DFT results

Q: What does r²SCAN give for GdPd5Cd4 (P4/m)?
A: The net magnetic moment μ is 0.72 Bohr magnetons per atom.

Q: What does r²SCAN give for V4W3Ir5 (P4/mmm)?
A: The mass density is 16.57 g cm⁻³, the energy relative to competing phases is 140 meV/atom, the atomization energy per atom is 6.83 eV/atom and the N(E_F) is 0.79 per eV per atom.

Q: What does r²SCAN give for LiTlMgTe2 (P42/mmc)?
A: The enthalpy of formation is -0.86 eV/atom.

Q: What does r²SCAN give for HfPdZn (P-62m)?
A: The mean atomic volume is 16.8 A^3/atom.

Task: estimate the r2SCAN+rVV10 result for CsAlTi2O6 (Immm).
Answer: G 33.2 GPa and Young's modulus 88.2 GPa

Q: What does GGA-PBE give for La4Ti3O12 (R-3)?
A: The mass density is 6.20 g cm⁻³, the energy relative to competing phases is 37 meV/atom and the atomization energy per atom is 7.02 eV/atom.

Q: What does r2SCAN0 give for Cs2ThCl6 (Fm-3m)?
A: The net magnetic moment μ is 0.00 Bohr magnetons per atom.

Q: What does r²SCAN give for Ba6Fe3Ge5Te5 (R-3m)?
A: The calculated energy band gap is 0.00 eV.

Task: estimate the r²SCAN result for FePdSb4 (P2/m).
Answer: largest atom-resolved magnetic moment 1.45 μ_B, volume magnetization μ_0M 0.00 T, absolute DOS spin polarization at E_F 0.0 % and energy by which FM order is favored over the best competing order -19 meV per magnetic atom

Task: estimate the r²SCAN result for cubic Pb2MgTeO6.
Answer: mass density 8.64 g cm⁻³, energy relative to competing phases 6 meV/atom and atomization energy per atom 4.28 eV/atom

Task: estimate the r2SCAN+rVV10 result for CsCuBr3 (C2221).
Answer: mean atomic volume 29.9 A^3/atom
Measurements on it find a volume of 30.98 Å³/atom (diffraction).

Task: estimate the GGA-PBE result for ErPt2Si (Pnma).
Answer: enthalpy of formation -1.18 eV/atom

Q: What does r²SCAN give for Mg2Co3O6 (C2/m)?
A: The enthalpy of formation is -1.78 eV/atom.

Q: What does HSE give for CuTeSeCl (P21/c)?
A: The calculated direct band gap is 1.88 eV.

Task: estimate the r²SCAN result for CsAgPtTe2 (P2/m).
Answer: mass density 7.25 g cm⁻³, energy relative to competing phases 60 meV/atom and atomization energy per atom 3.36 eV/atom

Task: estimate the r²SCAN result for HfNiH (P-1).
Answer: mass density 11.87 g cm⁻³, atomization energy per atom 4.93 eV/atom and N(E_F) 0.329 per eV per atom